We ran GGA-PBE on Cd2HgS2Se [P3m1, no. 156] (ε_biax = +1.6% in the (0001) plane, all other strains zero) and found that its average nearest-neighbor distance ⟨dNN⟩ is 2.631 Å, its shortest center-to-vertex distance in the Cd coordination polyhedron is 2.598 Å and its longest Cd bond length in the first coordination shell is 2.714 Å.
We ran GGA-PBEsol on Co3Ni4Cu3 [P3m1, no. 156] (ε_biax = -2% in the (0001) plane) and found that its net spin moment is 0.66 μ_B/atom.
We ran PET-MAD-S 1.6 (machine-learned potential) on CO2 (carbon dioxide) [P6_222, no. 180] and found that its cell volume per atom is 8.0 A^3/atom. As measured, CO2 (Pa-3) has a volume of 14.82 Å³/atom (150 K, diffraction).
We ran GGA-PBE on ordered Hf0.25Zr0.75O2 [P-4m2, no. 115] and found that its a-axis lattice constant is 3.616 Å, its cell length c is 10.54 Å, its density is 6.986 g/cc and its average nearest-neighbor distance ⟨dNN⟩ is 2.076 Å.
We ran GGA-PBE on Zr2VCN2 [P3m1, no. 156] and found that its cell volume per atom is 11.2 A^3/atom.
We ran GGA-PBEsol on Ta4CN3 [R-3m, no. 166] (at p = 7.5 GPa) and found that its cell volume per atom is 10.4 A^3/atom.
When CaSn [Cmcm, no. 63] is calculated with r²SCAN (remark: doubtful), the average vF is 4.080 10⁵ m/s.
When CsCl-type LiHg [Pm-3m] is calculated with PET-MAD-S 1.6 (machine-learned potential), the GH is 12.76 GPa, the E_VRH is 34.22 GPa, the c11 is 42.47 GPa, the c12 is 32.68 GPa, the c44 is 23.69 GPa and the VRH Poisson's ratio is 0.341.